First-principles data

crystal; symmetry; system; functional; remark; result; observed
C18H14O2Se2; P-1, #2; P = 2 GPa; r²SCAN+D3(BJ); -; atomic volume 9.4 A^3/atom; -
Na3ScCl6; R3; on the lattice of Na3LuCl6; HSE06; doubtful; hole eff. mass (directional harmonic avg.) 5.408 m_0; -
Nb-Mo compound Nb2Mo5; I4/mmm, #139; -; AM05; -; DOS within ~0.2 eV of E_F 0.538 states/eV per atom; -
P; Pa-3; -; vdW-DF3-opt2; -; atomic volume 31.4 A^3/atom; P (Cmce): volume 19.03 Å³/atom (293 K, diffraction)
HP1-silicon disulfide; -; -; r²SCAN+rVV10; -; hole eff. mass (directional harmonic avg.) 1.638 m_0; -
manganese cobalt germanide (MnCoGe); I4mm, #107; -; PBEsol+SOC; -; "DOS within ~0.2 eV of E_F 0.752 states/eV per atom; maximum local spin moment 2.136 μ_B; magnitude of the largest atomic orbital magnetic moment 0.026 μ_B"; MnCoGe (hexagonal Ni2In-type, P63/mmc): ordered moment 2.4 μB (for Mn, NMR)
silver indium gallium selenide (Ag3InGa2Se6); C2/m, #12; +3% uniaxial deformation along [100]; PET-MAD-S 1.6 (machine-learned potential); -; atomic volume 21.2 A^3/atom; -
Mg2Ti2Ir2InAl; P-4m2; -0.5% biaxial strain in the (001) plane; r2SCAN; -; atomic volume 15.7 A^3/atom; -
Hf4Te5S; C2/m, #12; -; PET-MAD-S 1.6 (machine-learned potential); -; atomic volume 26.3 A^3/atom; -
Ca5MgTe5S; Cm, #8; under biaxial strain of +0.75% in the (100) plane; PBEsol; -; calculated electronic band gap 1.45 eV; -
β-Ti3Au; Pm-3n, #223; -; r2SCAN; -; DOS within ~0.2 eV of E_F 0.897 states/eV per atom; -
cadmium mercury telluride (CdHg3Te4); I-42m, #121; -; r2SCAN; -; "C44 19.88 GPa; VRH Poisson's ratio 0.347; polycrystalline longitudinal elastic wave velocity v_l 2.850 km/s; transverse wave speed c_T in a polycrystalline solid 1.381 km/s; Debye temperature from elastic constants 140.6 K"; -
Mn-Ir-Tl-Al compound Mn2Ir4TlAl; P4/mmm, #123; -; r2SCAN; not the ground state; "C13 208.0 GPa; C33 236.2 GPa; C44 101.5 GPa; maximum local spin moment 4.134 μ_B; orbital magnetic moment of the most magnetic element 0.078 μ_B; VRH Poisson's ratio 0.373"; -
carbon dioxide; P42/mnm, #136; P = 4 GPa; mBEEF; -; calculated electronic band gap 7.57 eV; -
rock-salt gallium nitride; Fm-3m, #225; -; r2SCAN; -; atomic volume 9.4 A^3/atom; GaN (P63mc): volume 11.52 Å³/atom (diffraction)
Ru2Co3Si10; R-3m; at 10 GPa; PET-OMat-S (machine-learned potential); -; atomic volume 13.1 A^3/atom; -
sodium silver arsenide (Na3Ag3As2); R-3m, #166; -; SCAN; doubtful: it includes the strain energy of another functional's geometry; formation energy -0.35 eV atom⁻¹; -
CIAs; Pmmn, #59; -; rev-vdW-DF2; -; calculated electronic band gap 1.90 eV; -
silver thallium sulfide (AgTlS2); R-3m, #166; -; HISS+SOC; -; calculated electronic band gap 0.00 eV; AgTlS2 (phase not stated): band gap 1.1 eV
Pd-Ni-In compound PdNi4In; P-6m2, #187; -; LDA; -; "DOS within ~0.2 eV of E_F 1.486 states/eV per atom; degree of spin polarisation around E_F -41.23 %; maximum local spin moment 0.330 μ_B"; -
HfTa2CrC4; C2/m; -; MACE-MPA-0 (machine-learned potential); -; formation energy -0.55 eV atom⁻¹; -
CsH5P2O8; P-1, #2; under biaxial strain of +3% in the (100) plane; PBEsol; doubtful; hole eff. mass (directional harmonic avg.) 8.536 m_0; -
Ce-Zn-Cd compound CeZnCd; P-62m, #189; -; MACE-MPA-0 (machine-learned potential); -; "shear modulus (VRH average) 27.19 GPa; VRH-averaged elastic modulus E 68.82 GPa; C11 77.12 GPa; C12 26.16 GPa; C13 40.41 GPa; C33 73.57 GPa"; -
Mg2AlSbN4; Pmn21; -1.5% uniaxial strain along [001]; PET-OMat-S+D3(BJ) (machine-learned potential); -; atomic volume 12.4 A^3/atom; -
Ti-Nb-Co-Al compound TiNb3Co8Al4; Pm-3m, #221; -; MACE-MPA-0 (machine-learned potential); -; atomic volume 12.8 A^3/atom; -
Fe-Co-Pd-Ni compound Fe4CoPd2Ni; I4/mmm, #139; under biaxial strain of +1.2% in the (001) plane; LDA; -; "total energy per atom referenced to zero strain 2.540 meV/atom; average in-plane stress (σ_xx + σ_yy)/2 (tensile > 0) 2.840 GPa"; -
Ca2HgC3N6; C2/m, #12; -; PBEsol; without LO-TO splitting; top zone-centre optical mode 2045 1/cm; -
HgCoC4N4Se4; I-4, #82; under biaxial strain of +1.6% in the (001) plane; PET-OMat-S+D3(BJ) (machine-learned potential); doubtful: it relaxed to a cell whose proportions differ from the given one's by over 8%; "total energy per atom referenced to zero strain 0.690 meV/atom; average in-plane stress (σ_xx + σ_yy)/2 (tensile > 0) 0.340 GPa"; -
Ta2RuCo; P4/mmm; at 12 GPa; SCAN; -; magnetic moment per atom 0.00 μ_B/atom; -
hafnium zirconium tantalum nitride (Hf3Zr2TaN6); P3m1, #156; -; PBEsol; -; formation energy -1.75 eV atom⁻¹; -
Ag6AsPS6; R3, #146; P = 0.5 GPa; r²SCAN+D3(BJ); -; average electron effective mass 0.48 m_0; -
MoPd4Ag; Pmmm; +1.2% biaxial strain in the (010) plane; PBEsol; -; atomic volume 15.0 A^3/atom; -